DFT results

When a Ta(Nb) center in NbWS3Te (P3m1, No. 156) (1-in-4 replacement) is calculated with PBE+D3(BJ) (remark: doubtful), the density of electronic states g(E) within roughly 0.4 eV on either side of the Fermi level is 0.472 states/eV per atom. When the (110) face of Ge (H-terminated 8.0 Å slab) is calculated with PBE, the E_surf with the bulk solid and H2 molecules as reference states is 0.377 J m⁻². When a Se(S)^{×} center in WSSe (P-3m1, No. 164) (24-atom host supercell) is calculated with PBE, the calculated largest spacing between adjacent energy levels near the Fermi level is 0.731 eV and the calculated electronic gap between occupied and empty levels is 0.731 eV. Measurements on WSSe (P3m1) find an optical gap of 1.89 eV (film, 1 layer, 4 K, reflectance contrast and photoluminescence). We ran LDA on a V(Co)^{×} center in Co (Fm-3m, No. 225) (27-atom cell, μi = μi(pure element)) (remark: doubtful: it includes the strain energy of another functional's geometry) and found that its defect formation enthalpy ΔHf is 2.52 eV. Measurements on Co (fcc, Fm-3m) find a vacancy formation energy of 1.25 eV (polycrystal, 833 to 1333 K, inferred from quenched-in internal friction, attribution to single vacancies uncertain, quenching). When the (100) surface of NbP2 (C2/m) (3.9 Å film) is calculated with PBEsol, the vacuum work function is 4.06 eV. When the (010) surface of WMoSi4 (Cmmm) (15.7 Å film) is calculated with optB88-vdW, the calculated electronic band gap is 0.00 eV. When W3GeSi5 (Cm, No. 8) is calculated with PBEsol, the calculated electronic band gap is 0.00 eV. We ran PBE on the (100) face of CdBiS2Br (C2/m, No. 12) (13.2 Å slab) and found that its mean nearest-neighbour (NN) spacing is 2.609 angstrom, its film thickness (nucleus to nucleus) is 11.52 angstrom and its minimum interatomic distance is 2.471 angstrom. When the (010) face of In-Sn compound InSn (C2/m, No. 12) (6.6 Å slab) is calculated with PBEsol (remark: doubtful: the k-mesh, or the interpolation on it, may be too coarse), the density of electronic states g(E) within roughly 0.2 eV on either side of the Fermi level is 0.467 states/eV per atom. When a (001) thin film of niobium carbide (NbC) (approx. thickness 9 Å, Mo instead of the outermost Nb) is calculated with PBE, the mean nearest-neighbour (NN) spacing is 2.135 angstrom, the separation of the outermost nuclei along the surface normal is 6.721 angstrom and the substituent–host NN distance in the slab is 2.025 angstrom. When cubic diamond (C) is calculated with revPBE, the longitudinal sound speed in the polycrystalline material is 18.01 km/s, the vt (polycrystal) is 12.23 km/s and the Debye temperature derived from elastic moduli is 2218 K. Experimentally, it has a longitudinal speed of sound of 18000 m/s (diamond), a transverse speed of sound of 12.8 km/s (diamond) and a Debye temperature of 2230 K (diamond). When ordered Cd0.75Hg0.25Te (P-43m, No. 215) is calculated with PET-OMAD-S (machine-learned potential), the average volume per atom is 34.4 Å^3/atom. When a Re(W) center in cobalt tungsten phosphide (CoWP) (Pnma, No. 62) (1-in-8 replacement) is calculated with r2SCAN, the density of electronic states g(E) within roughly 0.4 eV on either side of the Fermi level is 0.564 states/eV per atom. When the (10-10) surface of NiAs-type VP (P63/mmc) (13.4 Å film) is calculated with rev-vdW-DF2, the density of electronic states g(E) within roughly 0.2 eV on either side of the Fermi level is 0.810 states/eV per atom. When Hf4CN3 (Pm-3m, No. 221) is calculated with PBE, the density ρ is 13.37 g cm⁻³, the mean nearest-neighbour (NN) spacing is 2.285 angstrom, the a-axis length is 4.569 angstrom, the mean C–neighbor distance (6 nearest neighbors) is 2.285 angstrom and the mean N–neighbor distance (6 nearest neighbors) is 2.285 angstrom. When a (110) thin film of silver gallium sulfide (AgGaS2) (film thickness ~8 Å, plane indexed on the ordered lattice, Te replacing the outermost S atoms) is calculated with HSE06, the VBM depth below vacuum is 6.16 eV. When the (11-20) face of ZrSiC2 (P63mc, No. 186) (6.7 Å slab) is calculated with PBEsol, the γ_surf is 1.52 J m⁻². We ran PBE on a V(N)^{×} center (site 2 of 2) in orthorhombic MgSiN2 (32-atom host supercell) and found that its greatest distance moved by any host atom is 0.118 angstrom. We ran PBEsol on N substituting for O (site 1 of 2) in HfZrSi2O8 (I-4m2) (4.17% N) and found that its calculated largest spacing between adjacent energy levels near the Fermi level is 3.296 eV and its calculated electronic gap between occupied and empty levels is 0.563 eV. When a neutral Bi-on-Ge antisite in GeBiSbS4 (R3m) (28-atom cell, from the pure elements) is calculated with r2SCAN+rVV10 (remark: doubtful: it includes the strain energy of another functional's geometry), the defect formation enthalpy ΔHf is -0.14 eV. We ran PBEsol on a neutral N vacancy (next to 1 Si) in Mg4SnSi3N8 (P-4) (32-atom cell) and found that its greatest distance moved by any host atom is 0.299 angstrom. When thortveitite-type Mg2As2O7 (C2/m) is calculated with HSE06@PBE, the calculated direct band gap is 5.324 eV. When GaBAl6N8 (Pm, No. 6) is calculated with PET-OMAD-S (machine-learned potential), the frequency of the highest optical mode at Γ in the computed cell is 942.9 cm^-1. When the (110) face of B2 CoFe (Pm-3m, No. 221) (4.0 Å slab) is calculated with PBEsol, the net magnetization is 2.24 Bohr magnetons per atom. We ran PBEsol on the (010) surface of HfNiGeSi (P21/m) (5.5 Å film) and found that its γ_surf is 1.84 J m⁻². We ran PBE+D3(BJ) on a two-dimensional crystal of ordered Sn0.75Ge0.25S0.25Se1.75 (Pm, No. 6) (1L nanosheet) and found that its cleaving energy is 0.36 J m⁻². When the (100) face of manganese vanadium oxide (MnVO4) (Cmmm, No. 65) (12.6 Å slab) is calculated with rev-vdW-DF2, the net magnetization is 0.54 Bohr magnetons per atom. When a sheet of Si3GeC4 is calculated with revTPSS (remark: doubtful: it includes the strain energy of another functional's geometry), the mixing enthalpy ΔH_mix with respect to SiC and GeC in the same 2D structure is 3.021 meV per atom. When a two-dimensional crystal of palladium niobium sulfide (PdNb2S6) (C2/m, No. 12) (2-layer) is calculated with vdW-DF-cx, the cleaving energy is 0.44 J m⁻². When a V(Te)^{×} center (site 7 of 7) in ordered MoSe0.25Te1.75 (Pm, No. 6) (24-atom host supercell) is calculated with rev-vdW-DF2, the average outward movement of the atoms coordinating the defect site is -0.076 angstrom and the greatest distance moved by any host atom is 0.091 angstrom. When a Ti(Y) center in yttrium scandium indium nitride (YScInN3) (Imm2, No. 44) (1-in-5 replacement) is calculated with LDA, the calculated largest spacing between adjacent energy levels near the Fermi level is 0.964 eV and the calculated electronic gap between occupied and empty levels is 0.000 eV. We ran PBE on the (110) face of Cu (3.8 Å slab) and found that its vacuum work function is 4.35 eV. In experiments on the (110) surface of Cu (Fm-3m), the work function is 4.48 eV (single crystal, (110) face, photoelectric yield).